lithium indium oxide (LiInO$_2$) (#122) by DD-RSH-CAM => computed band gap E$_g$ 4.56 eV; vs experimental value: LiInO2 (I41/amd): optical gap = 4.0 eV (from a Tauc plot, at an unstated temperature, by diffuse reflectance, on a powder)
AuLa$_2$Rh (#160) by GGA-PBEsol => atomic volume 26.7 A^3/atom
HLaTe$_2$ (#11) by HSE12s => computed band gap E$_g$ 1.88 eV
Al$_2$K$_2$Se$_3$Te (#5) by GGA-PBEsol => shear sound speed (polycrystalline) 1.506 km/s, Debye temperature Θ$_D$ from the average sound velocity 162.4 K
AlN$_5$Sc$_2$Y$_2$ (#160), ε_[1-100] = +2%, uniaxial by CAM-B3LYP+SOC => atomic volume 12.1 A^3/atom
AsBSi$_2$ (#122), +0.75% equibiaxial strain in (001) by r²SCAN (remark: without LO-TO splitting) => highest optical phonon frequency at Γ 745 cm⁻¹
BiCsF$_6$Rb$_2$ (#146) by r²SCAN => atomic volume 22.9 A^3/atom
CSi$_3$ (#12), -1.5% equibiaxial strain in (001) by Tersoff (force field) => lowest optical phonon frequency at Γ (imaginary shown as negative) 144.3 cm⁻¹
BaBiCaSn (#47) by BEEF-vdW (remark: doubtful: the cell and its end members may not have kept one structure) => mixing energy relative to Ca$_2$SnBi and Ba$_2$SnBi in the P4/mmm structure 45.25 meV atom⁻¹
Li$_2$Na$_2$P$_2$Sr (#166) by HSE06 (remark: doubtful) => hole eff. mass (directional harmonic avg.) 0.445 m0
hexagonal diamond silicon (#194), -1.5% equibiaxial strain in (10-10) by GGA-PBEsol => atomic volume 19.6 A^3/atom; vs experimental value: unstrained Si (Fd-3m): volume = 20.02 Å³/atom (diffraction)
Sb$_2$Te$_5$ (#43) by r²SCAN (remark: doubtful) => orientationally averaged electronic relative permittivity ε$_r$,∞ 11.02, directionally averaged long-wavelength refractive index 3.319